First-principles data

DFT (PBE) run on ordered Sn₀.₅Si₀.₅O₂ (space group P-42₁m), (100) slab, 6.7 Å thick film finished: electron affinity χ = 5.61 eV
r²SCAN+D3(BJ) run on Janus SnSSe, atomically thin sheet, number of layers: 3 (remark: doubtful) finished: electron affinity χ = 5.07 eV
vdW-DF run on 3R-WS₂ (space group R3m), atomically thin sheet, number of layers: 3 (remark: doubtful) finished: electron affinity χ = 4.19 eV
HSE06@PBE run on AlOCl (space group Pmmn), atomically thin sheet, number of layers: 2 finished: electron affinity χ = 1.40 eV
HSE06@PBE run on gamma-InSe (space group R3m), sheet, 3 layers finished: electron affinity χ = 4.41 eV [measured: InSe (layered, R3m): electron affinity 4.45 eV (few layers)]
revPBE+D3(BJ) run on CuGaPCl (space group R3m), (11-20) surface, 5.8 Å film finished: electron affinity χ = 4.04 eV
DFT (PBE) run on ordered ZnS₀.₅Te₀.₅ (space group R3m), (11-20) slab, 8.1 Å thick film finished: electron affinity χ = 3.47 eV
B3LYP run on Al₂InScN₄ (space group P3m1), (11-20) slab, 5.0 Å thick film finished: electron affinity χ = 2.91 eV
r²SCAN+D3(BJ)-ATM run on tetragonal InAgSe₂, (110) slab, 10.7 Å thick film finished: electron affinity χ = 4.54 eV
RPBE+D3 run on Sb₂Se₃ (space group Pnma), atomically thin sheet, 1-layer-thick film finished: electron affinity χ = 3.96 eV [measured: Sb2Se3 (Pnma): electron affinity 4.15 eV]
PBE+D3(BJ) run on MgKSb (space group P6₃mc), (10-10) slab, 4.2 Å thick film finished: electron affinity χ = 2.59 eV
DFT (PBEsol) run on In3PSb2 (space group P3m1), (11-20) surface, 4.5 Å film finished: electron affinity χ = 3.72 eV
DFT (PBE) run on SnBiSbTe4, neutral Te vacancy (next to 3 Sb and 3 Sn) in a sheet, 28-atom cell finished: electron affinity χ = 4.22 eV
revPBE run on Cs2LiVS4 (space group Fddd), (100) surface, 4.4 Å film finished: electron affinity χ = 3.58 eV
DFT (PBE) run on LuLi₂Cl₅ (space group I4/m), (100) slab, 12.1 Å thick film finished: electron affinity χ = 3.82 eV
revPBE run on ScInN2 (space group P4/mmm), (110) surface, 4.6 Å film finished: electron affinity χ = 3.37 eV
HSE06@PBE run on GeAsSe (space group Pnna), atomically thin sheet, number of layers: 2 finished: electron affinity χ = 3.66 eV
DFT (PBEsol) run on SnGe2C3 (space group Imm2), (010) surface, 10.0 Å film, hydrogen-capped finished: electron affinity χ = 2.44 eV
DFT (PBE) run on ZnO, (10-10) slab, 8.5 Å thick film finished: electron affinity χ = 4.78 eV [measured: electron affinity 4.6 eV ((10-10) face)]
DFT (LDA) run on γ-GaSe (space group R3m), sheet, 3 layers (remark: doubtful) finished: electron affinity χ = 4.16 eV [measured: GaSe (phase not stated): electron affinity 3.35 eV]
DFT (PBE) run on ordered W₀.₅Mo₀.₅S₂ (space group C2/m), atomically thin sheet, number of layers: 2 finished: electron affinity χ = 4.15 eV
DFT (PBE) run on InGaSTe (space group Pmn21), (100) surface, 8.2 Å film finished: electron affinity χ = 4.88 eV
WC run on beta-TaNO (space group P2₁/c), (010) slab, 5.1 Å thick film finished: electron affinity χ = 2.59 eV
PBE+D3(BJ) run on SnGeC2, sheet finished: electron affinity χ = 2.95 eV